According to PBEsol+DMFT, tetragonal Zr₃FeRh₂ [P4/mmm] has a maximum long-time d-shell magnetic moment in the paramagnetic phase of 0.813 μB, a largest equal-time local magnetic moment of any d shell of 1.870 μB and a quasiparticle mass enhancement of 1.585.
According to DFT (PBEsol), Sb3GaAlAs5 [Cm] has a density ρ of 6.176 g/cc, an average distance from each atom to its closest neighbor of 2.637 Å, a lattice parameter along the a axis of 27.90 Å, a cell parameter along the b axis of 3.974 Å, a unit-cell edge length c of 4.091 Å and a β (conventional cell) of 97.32 °.
At the PET-OMat-S (machine-learned potential) level, cubic VCr₃Ru₄ [Im3̄m] (remark: doubtful: the cell and its end members may not have kept one structure) shows a mixing energy relative to VRu and CrRu in the Pm3̄m structure of -13.99 meV per atom.
According to hybrid DFT (HSE06), rhombohedral In₂GeS [R3̄m] (keeping the In₂SiS lattice) has a D(E) averaged from about 0.2 eV below to about 0.2 eV above EF of 0.332 states/eV per atom and an avg. Fermi velocity vF of 9.482 10⁵ m/s.
At the PET-MAD-S 1.6+D3(BJ) (machine-learned potential) level, monoclinic MgPb₂I₆ [C2/m] (-3% [010] uniaxial strain) shows a V/N of 39.5 Å³ per atom.
At the DFT (PBEsol) level, monoclinic Mn₃CrAl₂B₄ [Cm] shows a D(E) averaged from about 0.4 eV below to about 0.4 eV above EF of 0.606 states/eV per atom, a spin polarization near the Fermi level of 5.91 %, a VRH shear modulus G of 174.6 GPa, a Young's modulus (Voigt–Reuss–Hill average) of 422.6 GPa, a highest Gamma-point phonon wavenumber of the calculated cell of 924.8 cm-1 and a largest on-site spin moment of 0.122 μB.
According to DFT (PBEsol), Heusler TiRu₂Al [Fm3̄m] has a D(E) averaged from about 0.2 eV below to about 0.2 eV above EF of 0.911 states/eV per atom, an avg. Fermi velocity vF of 3.430 10⁵ m/s, a polarization-averaged intraband plasma energy of 4.916 eV and a direction-averaged ρλ of 7.978 10⁻¹⁶ Ω m².
At the DFT-LDA level, cubic Ba₂AlTaO₆ [Fm3̄m] (remark: doubtful) shows a hole conductivity effective mass (directional harmonic mean) of 1.201 m_e.
According to r2SCAN+rVV10, rhombohedral MgCr₂SnO₆ [R3] has a net magnetic moment μ of 0.60 μB/atom.
At the DFT (PBEsol) level, monoclinic Sc₆InBi₂S₃ [C2/m] (keeping the Sc₆InGa₂S₃ lattice) shows a frequency of the lowest Γ-point optical mode (negative values denote imaginary frequencies) of 53.48 cm-1.
At the hybrid DFT (HSE06) level, cubic perovskite SrSiO₃ (pressure: 10 GPa) shows a V/N of 9.4 Å³ per atom. Experimentally, SrSiO3 (C2/c) at ambient pressure has a volume of 14.92 Å³/atom (293 K, diffraction).
According to PBEsol+DMFT, orthorhombic MgCuO₂ [Cmme] has a computed bandgap of 2.78 eV.
At the PET-OMat-S (machine-learned potential) level, orthorhombic IrRh₂Al₄ [Cmmm] shows a frequency of the lowest Γ-point optical mode (negative values denote imaginary frequencies) of 110.3 cm-1.
According to DFT (r2SCAN), alpha-PbO₂ has a V/N of 13.7 Å³ per atom. Measurements on PbO2 (Pbcn) find a volume of 13.49 Å³/atom (diffraction).
According to DFT (PBEsol), monoclinic MgCdHgS₃ [Cm] (remark: without LO-TO splitting) has a highest phonon wavenumber at q = 0 (without LO–TO splitting) of 341 cm-1.
According to hybrid DFT (HSE06), rhombohedral CoZnSn₂O₆ [R3] (remark: doubtful) has a computed bandgap of 2.57 eV.